Simulation summary

[PBE+rVV10L] Ti₂CdSi in Imma, No. 74 (remark: doubtful: it includes the strain energy of another functional's geometry): formation energy = -0.25 eV atom⁻¹
[r2SCAN] Mo3Al in Immm, +1.5% shear strain between [010] and [001]: density of electronic states g(E) within roughly 0.2 eV on either side of the Fermi level = 0.712 states/eV per atom, average electron speed at the Fermi level = 3.959 10⁵ m/s, E_strain = 0.833 meV atom⁻¹, shear stress τ = 1.145 GPa
[GW (G₀W₀@PBE)] MgBa2TeO6 in Fm-3m: theoretical band-gap energy = 4.23 eV
[PBE+U] GdRu₄Sn₆ in I4̄2m, No. 121: net spin moment = 0.00 μB per atom
[PBEsol] γ-Nb₄N₃ in I4/mmm, No. 139, -2.4% (001) biaxial strain: a = 4.248 Å, length of lattice vector c = 8.662 Å, crystallographic density Dx = 8.790 g/cm3, avg. NN distance rNN = 2.124 Å, shortest bond length from N to its first coordination sphere = 2.124 Å, longest N bond length in the first coordination shell = 2.175 Å; vs experiment: unstrained Nb4N3 (tetragonal ordered, I4/mmm): a = 4.382, c = 8.632 Å; unstrained NbN0.75 (alloy, γ, I4/mmm): density = 8.32 g/cm³ (pycnometric)
[r²SCAN+D3(BJ)] TaWSe₄ in P6̄m2, No. 187: formation energy = -0.76 eV atom⁻¹
[PBE] SnO₂ in Cc, No. 9: average of the 4 shortest interatomic distances from the Sn site = 1.959 Å
[PBE] MoPt2-type VNi₂, P = 1.5 GPa: longest Ni bond length in the first coordination shell = 2.548 Å, dilatation ΔV/V = -0.703 %
[AM05] MnCoPtNi₅ in Immm, No. 71: density of electronic states g(E) within roughly 0.4 eV on either side of the Fermi level = 1.278 states/eV per atom, electron spin polarization in an energy window around EF = -39.76 %, maximum spin magnetic moment on a single atom = 3.120 μB
[PBE] Gd₃CSb in Pm3̄m, No. 221 (remark: doubtful): density of electronic states g(E) within roughly 0.2 eV on either side of the Fermi level = 0.879 states/eV per atom, electron spin polarization in an energy window around EF = -31.76 %
[PBE] MnO₂ in P4₂nm, No. 102: effective mass of electrons = 1.29 mₑ
[HSE06@PBE] MgZn4O5 in Imm2, +2.4% uniaxial strain along [010]: theoretical smallest direct gap = 2.858 eV; vs experiment: Zn0.8Mg0.2O (alloy, Fm-3m): smallest direct gap = 4.73 eV (film, abstract says band gap)
[PBE] Ni in Im-3m: crystallographic density Dx = 8.879 g/cm3, avg. NN distance rNN = 2.425 Å, a = 2.800 Å, average of the 8 shortest interatomic distances from the Ni site = 2.425 Å; vs experiment: Ni (Im-3m): a = 2.82 Å (film, 3.5 nm, grazing-angle XRD); Ni (fcc, Fm-3m): density = 8.8 g/cm³ (298 K)
[PET-MAD-S 1.6 (machine-learned potential)] WC-type TaAs, -3% (0001) biaxial strain: volume = 16.7 Å³/atom
[PBEsol] Ba2BiTaO6 in P4/mmm: volume = 15.8 Å³/atom
[rVV10] CdCl2-type MgCl₂: volume = 22.4 Å³/atom; vs experiment: volume = 21.88 Å³/atom (diffraction)
[PBE] Hf₃S₅Te, two-dimensional crystal, biaxial in-plane strain ε = +3% (remark: without LO-TO splitting): highest optical phonon frequency at Γ = 300 cm⁻¹
[HSE06] ordered Mg₀.₅Zn₀.₅O in P3m1, No. 156, 50% unlike-species pairs, P3m1 ordering: theoretical band-gap energy = 3.61 eV; vs experiment: Mg0.5Zn0.5O (alloy): band gap = 4.5 eV (film, metastable solid solution)
[MACE-MPA-0 (machine-learned potential)] NbMoSi₄ in Cmme, No. 67: formation energy = -0.50 eV atom⁻¹
[MACE-MPA-0 (machine-learned potential)] TiZr₂Ta₅Si₄ in Cmm2, No. 35 (remark: without LO-TO splitting): highest optical phonon frequency at Γ = 336 cm⁻¹
[LDA] In₅GaAs₆ in P4̄m2, No. 115 (remark: doubtful: it includes the strain energy of another functional's geometry): formation energy = -0.21 eV atom⁻¹
[PBE] LaLuY₂O₆ in Pm, No. 6: volume = 14.4 Å³/atom
[r2SCAN] ZrTa in Cmmm, No. 65: incompressibility = 136 GPa
[GFN1-xTB (tight binding)] SiGe in Pmma, -0.5% biaxial strain in the (001) plane: E_strain = 0.431 meV atom⁻¹, mean biaxial stress (tension positive) = -0.593 GPa
[LDA] Mg₂SbCl in P3m1, No. 156: effective mass of electrons = 0.19 mₑ
[revPBE] zinc-blende GaSb in F-43m: volume = 30.6 Å³/atom
[PBE] FeNiP in Pm, No. 6, -1% (010) biaxial strain: net spin moment = 0.37 μB per atom
[CHGNet 0.3.0 (machine-learned potential)] Ni₅AgIn₆ in Pmmm, No. 47, +1.5% shear, axes [100] and [010]: E_strain = 0.261 meV atom⁻¹, shear stress τ = 0.316 GPa
[r2SCAN] Na₂SrSnS₄ in I4̄2m, No. 121: crystallographic density Dx = 3.111 g/cm3, avg. NN distance rNN = 2.566 Å, a = 7.286 Å, length of lattice vector c = 7.652 Å, average of the 4 shortest interatomic distances from the Sn site = 2.399 Å; vs experiment: Na2SrSnS4 (trigonal, R3c): density = 3.248 g/cm³ (calculated from X-ray cell)
[PBEsol] ZrSiC2 in P63mc: hole conductivity effective mass (directional harmonic mean) = 0.212 mₑ
[PBE] Zr₃C₂ in P6₃/mmc, No. 194, P = 4 GPa: density of electronic states g(E) within roughly 0.2 eV on either side of the Fermi level = 0.216 states/eV per atom
[r²SCAN+D3(BJ)] Zn₂NBr, two-dimensional crystal (remark: doubtful): electron affinity (EA) = 3.45 eV